{"formula": "monoclinic ordered MgGe0.5Si0.5N2", "sg": "#7", "xc": "r²SCAN, without spin-orbit coupling, over all directions", "conduction-band effective mass [mₑ]": 0.32}
{"formula": "trigonal Al2MgY3", "sg": "#164", "xc": "r²SCAN+rVV10", "width of the spectral range with hyperbolic behavior [eV]": 0.00, "CIELAB chroma C*_ab": 1, "CIELAB L*": 81, "red–green coordinate a*": 1, "CIE b*": 0.0, "lowest plasma energy ħω_p over all polarisations [eV]": 2.59}
{"formula": "(010)-oriented monoclinic ordered In0.5GaAl0.5O3 surface", "sg": "#15", "xc": "r²SCAN", "specific surface energy [J/m2]": 1.34}
{"formula": "orthorhombic Al10PrRu2", "sg": "#63", "xc": "r²SCAN, for the best-conducting or the mean polarisation", "remark": "above a zero of ε1 at 0.32 eV that is too damped to count", "lowest plasmon energy ħω_p (highest-conductivity or averaged polarization) [eV]": 16.80}
{"formula": "orthorhombic CuNa2P", "sg": "#63", "xc": "G0W0 with spin-orbit coupling", "computed energy band gap [eV]": 1.08}
{"formula": "tetragonal thallium monoselenide", "xc": "HSEsol", "E_form [eV atom⁻¹]": -0.33, "expt.": "formation enthalpy -14.65 kcal/mol, or -0.3176 eV/atom (298 K)"}
{"formula": "tetragonal O4SnTi", "sg": "#141", "xc": "r²SCAN", "D_calc [g/cm³]": 5.21, "E_compound − E_competing phases [meV per atom]": 416, "atomization energy per atom [eV atom⁻¹]": 5.40}
{"formula": "tetragonal GeO8Zr3", "sg": "#121", "xc": "r²SCAN", "total magnetic moment per atom [μ_B/atom]": 0.00}
{"formula": "monoclinic CuO8W2Y", "sg": "#13", "xc": "HSE06", "volume [A^3/atom]": 12.4, "expt.": "volume 12.21 Å³/atom (diffraction)"}
{"formula": "tetragonal CuInMg2Se4", "sg": "#121", "xc": "r²SCAN+rVV10", "volume [A^3/atom]": 25.1}
{"formula": "orthorhombic Al2B2Co3", "sg": "#65", "xc": "Meep, on r²SCAN", "wire-grid extinction ratio (ER) at λ = 365 nm [dB]": 21.9, "transmission of the wire grid at 365 nm [%]": 67}
{"formula": "SrGe2O5", "sg": "Pbam", "xc": "r²SCAN", "E_form [eV atom⁻¹]": -2.22}